DFT results

hexagonal Cl2IRb in P6_3/mmc by PBEsol => ΔHf -1.21 eV per atom [measured: Cl2IRb (Pnma): formation enthalpy -491.3 kJ/mol (powder, reaction calorimetry with aqueous silver nitrate)]
KGeBiI6 in P312 by HSE06 (remark: doubtful) => direction-averaged hole mass mh (harmonic mean) 5.660 mₑ
MnNiAl2 in P4/mmm by HSE06 (remark: doubtful; without LO-TO splitting) => highest phonon wavenumber at q = 0 (without LO–TO splitting) 311 cm^-1
tetragonal InPt2Y2 in P4/mbm, +3% biaxial strain in the (001) plane by PBEsol => strain energy 18.32 meV atom⁻¹, half-trace of the in-plane stress tensor (compression negative) 4.582 GPa
hexagonal SnYZn in P6_3/mmc, +1% biaxial strain in the (0001) plane, other dimensions held by PBEsol => DOS within ~0.2 eV of EF 0.468 states/eV per atom, strain energy 2.769 meV atom⁻¹, half-trace of the in-plane stress tensor (compression negative) 1.866 GPa
Pb2ZnWO6 in Fm-3m by PBEsol => B0 156 GPa
monoclinic In2SSe in Cm by LDA => direction-averaged hole mass mh (harmonic mean) 0.252 mₑ
RbMg4Sb3 in P4/mmm, +1% uniaxial strain along [001], other dimensions held by SevenNet-0 (machine-learned potential) => strain energy 0.212 meV atom⁻¹, applied uniaxial stress (σ > 0 for tension) 0.190 GPa